{"formula": "rhombohedral TaCu3Se3S", "sg": "No. 160", "xc": "DFT (PBEsol)", "volume [Å^3/atom]": 21.4}
{"formula": "rhombohedral Mn2NiAuSb2 (manganese nickel gold antimonide)", "sg": "No. 160", "case": "(11-20) slab, 8.6 Å thin film", "xc": "DFT (PBE)", "remark": "doubtful: it includes the strain energy of another functional's geometry", "surface energy σ [J/m²]": 0.94}
{"formula": "rutile-type SiO2", "case": "neutral v(O) center, 24-atom host supercell", "xc": "PBE+D3(BJ)", "calculated max. energy gap near E_F [eV]": 3.560, "calculated energy separation between the highest filled and lowest empty states [eV]": 3.560, "experiment": "undoped SiO2 (P42/mnm): optical gap 8.75 eV (single crystal, 290 K, optical absorption threshold)"}
{"formula": "tetragonal NaZnSb (sodium zinc antimonide)", "sg": "No. 129", "xc": "DFT-LDA", "remark": "doubtful: it includes the strain energy of another functional's geometry", "E_form [eV/atom]": -0.28}
{"formula": "TiVSi4", "sg": "P2/c", "case": "neutral Ti vacancy, 24-atom cell, from the pure elements", "xc": "DFT (PBEsol)", "remark": "doubtful: it includes the strain energy of another functional's geometry", "defect formation enthalpy ΔH_f [eV]": 3.28}
{"formula": "TaSi5C6", "sg": "P3m1", "case": "neutral Si-on-Ta antisite, 48-atom cell, from the pure elements", "xc": "vdW-DF2", "remark": "doubtful: it includes the strain energy of another functional's geometry", "defect formation enthalpy ΔH_f [eV]": -0.56}
{"formula": "orthorhombic CaI2 (calcium iodide)", "sg": "No. 58", "case": "(001) slab, 9.1 Å thin film", "xc": "DFT-LDA", "conduction band minimum below the vacuum level [eV]": 2.67}
{"formula": "trigonal MoSeTe", "sg": "No. 164", "case": "atomically thin sheet, 1-layer slab", "xc": "PBE0@PBE", "remark": "doubtful", "conduction band minimum below the vacuum level [eV]": 3.50}
{"formula": "hexagonal In", "sg": "No. 194", "case": "Sn(In) center (site 2 of 2), Sn doping level: 25%", "xc": "DFT (PBE)", "density of states within about 0.4 eV of the Fermi energy [states/eV per atom]": 0.478}
{"formula": "orthorhombic In2AlAs3 (indium aluminum arsenide)", "sg": "No. 44", "case": "(010) slab, 12.6 Å thin film", "xc": "DFT-LDA", "ionisation energy [eV]": 5.16}
{"formula": "hexagonal WSeTe", "sg": "No. 186", "case": "atomically thin sheet, 1-layer slab", "xc": "rVV10", "remark": "doubtful", "ionisation energy [eV]": 5.39}
{"formula": "orthorhombic CrSb2 (chromium antimonide)", "sg": "No. 58", "case": "(010) slab, 10.1 Å thin film", "xc": "DFT (PBEsol)", "net magnetization [μB per atom]": 1.04}
{"formula": "monoclinic InTe (indium telluride)", "sg": "No. 12", "xc": "DFT (PBEsol)", "E_form [eV/atom]": -0.27, "experiment": "InTe (I4/mcm): formation enthalpy -17.2 kcal/mol (298 K)"}
{"formula": "rhombohedral perovskite CoLaO3", "case": "neutral v(Co) center, 40-atom host supercell, chemical potentials taken from the elemental phases", "xc": "DFT (PBE)", "defect formation enthalpy ΔH_f [eV]": 1.73}
{"formula": "IrO2", "case": "(100) film, about 9 Å thick", "xc": "DFT (PBEsol)", "E_vac − E_F [eV]": 6.34}
{"formula": "rhombohedral Al2PAs (11-20)", "sg": "No. 160", "case": "7.9 Å thin film", "xc": "PBE+D3(BJ)", "calculated electronic band gap [eV]": 1.26}